Simulation summary

crystal	space group	functional	E_f [eV atom⁻¹]	expt.
orthorhombic CaGeO3 perovskite	-	r²SCAN+D3	-2.54	CaGeO3 (P-1): formation enthalpy = -2.66 eV/atom (298 K, thermochemical tables)
Sc5Ge3	P63/mcm, #193	r²SCAN0	-0.94	-
yuanjiangite (SnAu)	-	vdW-DF3-opt2	-0.18	formation enthalpy = -30.1 kJ/mol (NiAs type, 298 K)
La3LuSe6	Pnnm	AM05	-1.97	-
AgZr2	I4/mmm, #139	B3LYP	-0.13	-
Na2SO3	P-3, #147	BLYP	-1.68	formation enthalpy = -1100.8 kJ/mol (298 K)
Ba6Al4B14O33	P-1, #2	vdW-DF3-opt2	-2.91	-
EuLiPSe4	Ama2, #40	r²SCAN+D4	-1.05	-
Th2S3	Pnma	HSE	-2.17	formation enthalpy = -258.6 kcal/mol, or -2.243 eV/atom (298 K, solution calorimetry)
PtMo	Pmma, #51	vdW-DF-cx	-0.35	-
α-NbO2	I41/a, #88	HSE06+D3	-2.61	formation enthalpy = -799 kJ/mol (298 K)
sphalerite ZnSe	-	GGA-PBEsol	-0.67	formation enthalpy = -163 kJ/mol
CeRhAs	Pnma	r²SCANh	-1.35	-
pyrite-type SiP2	Pa-3, #205	HSE	-0.15	-
Cs2AgBiCl6 double perovskite	Fm-3m	BEEF-vdW	-1.52	-
tetragonal SrC2	-	revPBE+D3	0.00	formation enthalpy = -18 kcal/mol, or -0.26 eV/atom (298 K)